Simulation summary

When a (11-20)-oriented TiCuAl surface (space group P-6m2, hexagonal) (film 10.5 angstroms in thickness) is calculated with r2SCAN+rVV10, the calculated band gap is 0.00 eV. When ZrTi2SiO8 (space group Cmmm, orthorhombic) is calculated with HISS, the calculated band gap is 4.29 eV. When ScPdGa (space group P-6m2, hexagonal) is calculated with HSEsol, the calculated band gap is 0.00 eV. When a (10-10)-oriented Ca2RhAl3 surface (space group P63/mmc, hexagonal) (film 14.4 angstroms in thickness) is calculated with HSE12s, the calculated band gap is 0.00 eV. When RbNa2Au3Sb2 (space group R-3m, rhombohedral) is calculated with DFT (PBEsol) (remark: doubtful: the gap is so narrow that the bands may be crossed or inverted), the calculated band gap is 0.06 eV. When the (0001) surface of Mg3Hf3Zr (space group P63/m) (9.9 Å film) is calculated with HSE06 hybrid DFT, the calculated band gap is 0.00 eV. We ran HSE06 hybrid DFT on a (110) film of VNi (about 9 Å thick ({100} on the underlying cubic axes), with Co for the outermost Ni) and found that its calculated band gap is 0.00 eV. When CsCuCdS2 (space group Cmme, orthorhombic) is calculated with DSH, the calculated band gap is 4.11 eV. We ran HSEsol on BaSrAgBi (space group F-43m, cubic) and found that its calculated band gap is 0.25 eV. When Ir4Rh6Ni3Pt (space group P1) is calculated with HSE06 hybrid DFT, the calculated band gap is 0.00 eV. We ran N12-SX on MgCd3STe3 (space group P3m1, trigonal) and found that its calculated band gap is 1.70 eV. When Co2NiSi3 (space group P-3m1, trigonal) is calculated with HSE06 hybrid DFT, the calculated band gap is 0.00 eV. We ran N12-SX on a (11-20)-oriented YAlCO surface (space group P63mc, hexagonal) (film 5.1 angstroms in thickness) and found that its calculated band gap is 1.37 eV. When a (11-20) film of Ti2O3 (about 8 Å thick) is calculated with r2SCAN meta-GGA (remark: doubtful: the gap is so narrow that the bands may be crossed or inverted), the calculated band gap is 0.14 eV. We ran r2SCAN meta-GGA on a (3 1 1)-oriented Ag3Te surface (space group Pm-3m, cubic) (film 7.7 angstroms in thickness) and found that its calculated band gap is 0.41 eV. In experiments on Ge2Sb2SeTe4 (alloy, R-3m), the band gap is 0.59 eV (film, FTIR reflectance and ellipsometry). When Ge2Sb2SeTe4 (space group Cm) is calculated with r2SCAN meta-GGA, the calculated band gap is 0.00 eV.